Task: estimate the r²SCAN result for tetragonal CaHfIr (P4/nmm).
Answer: heat of formation -0.68 eV per atom

Task: estimate the r²SCAN result for alpha-ThSi2-type LaGe2 (I41/amd).
Answer: heat of formation -0.75 eV per atom

Q: What does r²SCAN give for Ca5In3 (I4/mcm)?
A: The heat of formation is -0.47 eV per atom.

Q: What does optB86b-vdW give for orthorhombic PdS2 (Pbca)?
A: The heat of formation is -0.31 eV per atom.
As measured, it has a formation enthalpy of -81.2 kJ/mol, or -0.281 eV/atom (298 K).

Q: What does r²SCAN give for tetragonal AcMg9Ag2 (I41/amd)?
A: The heat of formation is -0.16 eV per atom.

Q: What does r2SCAN+rVV10 give for rhombohedral Sm2(CN2)3 (R-3c)?
A: The heat of formation is -0.89 eV per atom.

Task: estimate the r²SCAN result for rhombohedral InSnO2 (R-3m).
Answer: heat of formation -1.40 eV per atom

Task: estimate the r²SCAN result for tetragonal BaPr2PdO5 (P4/mbm).
Answer: heat of formation -2.83 eV per atom

Q: What does r²SCAN give for luzonite-type In0.25Ga0.75P (P-43m)?
A: The heat of formation is -0.46 eV per atom.

Q: What does r²SCAN give for rhombohedral NaSc3S4 (R-3m)?
A: The heat of formation is -2.06 eV per atom.

Task: estimate the r²SCAN result for ScW15Rh48 (Fmm2).
Answer: heat of formation -0.31 eV per atom

Q: What does r2SCAN+rVV10 give for 2H-TaSe2 (P63/mmc) (without spin polarization)?
A: The heat of formation is -0.93 eV per atom.

Task: estimate the r²SCAN result for monoclinic Fe8PdGa7Te8O48 (C2).
Answer: heat of formation -1.41 eV per atom

Task: estimate the r2SCAN+rVV10 result for triclinic Cs8Cu16IrV7Se32 (P1).
Answer: heat of formation -0.79 eV per atom

Task: estimate the r²SCAN result for Y12Co5Ga (Immm).
Answer: heat of formation -0.15 eV per atom

Task: estimate the optB86b-vdW result for PtTe2 (P-3m1).
Answer: heat of formation -0.38 eV per atom
In experiments on it, the formation enthalpy is -81 kJ/mol (powder, 298.15 K, calorimetry).

Task: estimate the r²SCAN result for K2Nb3F9 (C2/m).
Answer: heat of formation -3.03 eV per atom

Q: What does r²SCAN give for triclinic Sr5Mo2N7 (P-1)?
A: The heat of formation is -1.11 eV per atom.

Q: What does r²SCAN give for monoclinic Ti6O7 (C2/m)?
A: The heat of formation is -2.91 eV per atom.

Q: What does r2SCAN+rVV10 give for rhombohedral CdCN2 (R-3m)?
A: The heat of formation is -0.05 eV per atom.

Task: estimate the PBEsol result for cubic ordered InSb0.25As0.75 (P-43m).
Answer: heat of formation -0.15 eV per atom

Q: What does r2SCAN+rVV10 give for monoclinic Zr2CoSi2 (C2/m)?
A: The heat of formation is -0.91 eV per atom.

Q: What does r²SCAN give for hexagonal PrNi5Sn (P63/mmc)?
A: The heat of formation is -0.28 eV per atom.

Task: estimate the r²SCAN result for monoclinic Nb2O3 (C2/c).
Answer: heat of formation -2.56 eV per atom